| formula | space group | case | method | remark | result | measured |
|---|---|---|---|---|---|---|
| NbHf2TiO8 | C2/m, #12 | - | LDA | - | bulk modulus 240 GPa | - |
| Sn2Pb2Se3S | I4/mmm, #139 | - | PET-OMAD-S (machine-learned potential) | doubtful: the cell and its end members may not have kept one structure | energy of mixing from PbSnS2 and PbSnSe2 in the Pmm2 structure 3.700 meV/atom | - |
| anatase-type zirconium dioxide | - | - | PBE | - | lattice constant a 4.032 Å; lattice constant c 10.76 Å; density 4.680 g/cm³; mean distance to the nearest neighbour 2.083 Å; shortest distance between two atoms 2.083 Å | ZrO2 (phase not stated): density = 6 g/cm³ (ceramic) |
| InScN2 | P3m1, #156 | neutral Sc-on-In antisite defect (site 1 of 3), 36-atom cell | r²SCAN | - | mean outward shift of the defect site's first shell of neighbours -0.036 Å; largest shift of a host atom 0.058 Å | - |
| Zn4S2SeTe | R3m, #160 | - | LDA | - | computed gap between filled and empty levels 0.060 eV | - |
| GeSiO4 | P21, #4 | B atom occupying a Si lattice site, 1 in 4 | HSE06@PBE | - | computed widest gap near the Fermi level 4.475 eV; computed gap between filled and empty levels 1.155 eV; net spin moment of the cell 1 μB; largest spin moment on one atom 0.188 μB | - |
| Mg2RbCsCl6 | P-6m2, #187 | - | PBEsol | - | computed band gap 4.82 eV | - |
| TlBS3 | P21/c, #14 | (010)-oriented surface, 11.8 Å film | LDA | doubtful: it includes the strain energy of another functional's geometry | surface energy 0.14 J/m2 | - |
| TaTiSi4 | C2/m, #12 | (100)-oriented surface, 6.8 Å film | r²SCAN | - | mean distance to the nearest neighbour 2.557 Å; distance between the film's outermost nuclei 5.225 Å; shortest distance between two atoms 2.494 Å | - |
| Ni4WTi | C2/m, #12 | (100)-oriented surface, 3.9 Å film | PBEsol | - | work function 4.95 eV | - |
| TlNa4Cl4Br | R-3m, #166 | neutral missing Cl atom (next to 6 Na), 30-atom cell | LDA | doubtful: the moment doesn't fit the electron count, so bands are partly filled on this k-mesh | net spin moment of the cell 0.556 μB; largest spin moment on one atom 0.165 μB | - |
| GeSi5N8 | I-4 | neutral Ge-on-Si antisite (site 2 of 2), 28-atom cell | HSE06 | - | computed widest gap near the Fermi level 5.308 eV; computed gap between filled and empty levels 5.308 eV | - |
| gallium selenide | - | sheet | HSE06@PBE | - | electron affinity 3.31 eV | - |
| Nb2LiNaO6 | R3, #146 | neutral Nb-on-Na antisite defect, 40-atom cell | PBEsol | - | mean outward shift of the defect site's first shell of neighbours -0.197 Å; largest shift of a host atom 0.420 Å | - |
| In4Ga2As3P3 | P1 | - | PBEsol | doubtful: it relaxed to a cell whose proportions differ from the given one's by over 8% | electron effective mass 0.02 m_e | - |
| Sn2Ge6SeS7 | Cm, #8 | - | rev-vdW-DF2 | - | formation energy -0.42 eV/atom | - |
| CoPtSi2 | Pmc21 | - | PBEsol | - | computed band gap 0.00 eV | - |
| AlScB2N4 | Pm, #6 | - | LDA | - | volume 8.3 Å³/atom | - |
| ZnMg3O4 | P4/mmm, #123 | (110)-oriented surface, 6.3 Å film | PBE | - | electron affinity 2.50 eV | - |
| chalcopyrite lithium gallium telluride | - | Ge atom occupying a Ga lattice site, 1 in 10 | mBJ | - | computed widest gap near the Fermi level 1.112 eV; computed gap between filled and empty levels 0.336 eV | undoped LiGaTe2 (chalcopyrite, I-42d): band gap = 2.31 eV |
| AlBi2TiO6 | R-3, #148 | (11-20)-oriented surface, 11.1 Å film | r²SCAN | - | ionization potential 4.75 eV | - |
| Al3CoRhRu | Amm2, #38 | - | MACE-MPA-0 (machine-learned potential) | - | bulk modulus 194 GPa | - |
| Ga2TeSe | P-3m1, #164 | sheet, 1 layer | PBE0@PBE | - | computed band gap 2.65 eV | GaTe0.5Se0.5 (alloy, monoclinic, C2/m): band gap = 1.8 eV (nanostructure, photoluminescence) |
| AuInSn | C2/m | (001) surface, 11.6 Å film | LDA (VWN) | - | computed band gap 0.00 eV | - |